Task: estimate the r²SCAN+U result for Ca2CuAs2O8 (C2/m).
Answer: volume 14 Å³ per atom

Q: What does r2SCAN give for Rh3Ca2P (P4_132)?
A: The volume is 17 Å³ per atom.

Q: What does r2SCAN give for Ba5Sb3 (P6_3/mcm) (non-spin-polarized)?
A: The volume is 44 Å³ per atom.

Task: estimate the rev-vdW-DF2 result for ScBiTe3 (R3m).
Answer: volume 32 Å³ per atom

Task: estimate the r²SCAN+rVV10 result for AgSbS16F6 (C2/c).
Answer: volume 21 Å³ per atom
In the lab, it shows a volume of 21.92 Å³/atom (diffraction).

Task: estimate the r2SCAN result for Hf7SiO16 (P1).
Answer: volume 11 Å³ per atom

Task: estimate the r²SCAN+rVV10 result for YNiSb (F-43m).
Answer: volume 21 Å³ per atom
When YNiSb (F-43m) is measured, the volume is 20.96 Å³/atom (diffraction).

Task: estimate the r²SCAN+rVV10 result for Cu2Y5Te2 (Cmce).
Answer: volume 26 Å³ per atom

Task: estimate the r2SCAN result for langasite-type NbAl3Sr3Si2O14.
Answer: volume 13 Å³ per atom

Q: What does r2SCAN give for Y3Ni2Ge3 (Cmcm)?
A: The volume is 19 Å³ per atom.

Task: estimate the r2SCAN result for TaSc2B6 (P6/mmm).
Answer: volume 10 Å³ per atom

Q: What does r²SCAN+rVV10 give for SnGa2MgAs4 (I-42m)?
A: The volume is 25 Å³ per atom.

Task: estimate the r²SCAN+rVV10 result for La2CaSb2 (I4/mmm).
Answer: volume 39 Å³ per atom

Q: What does r2SCAN give for Ga3Mg5Ba (Cmcm)?
A: The volume is 24 Å³ per atom.

Task: estimate the HSE06 result for ThB4O8 (C2/c).
Answer: volume 9 Å³ per atom

Task: estimate the r2SCAN result for W3Sr5O14 (Aea2).
Answer: volume 14 Å³ per atom

Q: What does r²SCAN+rVV10 give for Cd2P2Se6 (R-3)?
A: The volume is 25 Å³ per atom.

Task: estimate the r2SCAN result for Zn4ErSr (P6/mmm).
Answer: volume 22 Å³ per atom

Task: estimate the r²SCAN+rVV10 result for Bi3Sn2Cd2P (C2).
Answer: volume 34 Å³ per atom

Q: What does r2SCAN give for Sc4GeN3 (P63/mmc)?
A: The volume is 13 Å³ per atom.

Task: estimate the r2SCAN result for Ba4Mo3O10 (Cmce) (no spin).
Answer: volume 15 Å³ per atom

Task: estimate the r2SCAN result for FeZnLa2O6 (R-3).
Answer: volume 12 Å³ per atom

Q: What does r2SCAN give for ordered CdSe0.5S0.5 (R3m)?
A: The volume is 27 Å³ per atom.

Task: estimate the r2SCAN result for Y4SbTe3 (Pm-3m).
Answer: volume 29 Å³ per atom

Q: What does r2SCAN give for RaGa2O4 (P63)?
A: The volume is 16 Å³ per atom.

Q: What does r2SCAN give for LuAsO4 (I41/amd)?
A: The volume is 13 Å³ per atom.
Measurements on it find a volume of 12.53 Å³/atom (diffraction).

Q: What does r²SCAN+U give for AgMnO2 (C2/m)?
A: The volume is 13 Å³ per atom.

Task: estimate the r2SCAN result for Sn6La2Li (Cmmm).
Answer: volume 27 Å³ per atom

Q: What does r2SCAN give for RuNiBa2O6 (P-3m1)?
A: The volume is 13 Å³ per atom.

Q: What does r2SCAN give for TbS2H (P2_1/m)?
A: The volume is 19 Å³ per atom.

Q: What does r²SCAN+rVV10 give for TaSrRbS4 (Pnma)?
A: The volume is 28 Å³ per atom.

Q: What does r²SCAN+rVV10 give for Au2Ca (Imma)?
A: The volume is 22 Å³ per atom.
When it is measured, the volume is 21.88 Å³/atom (diffraction).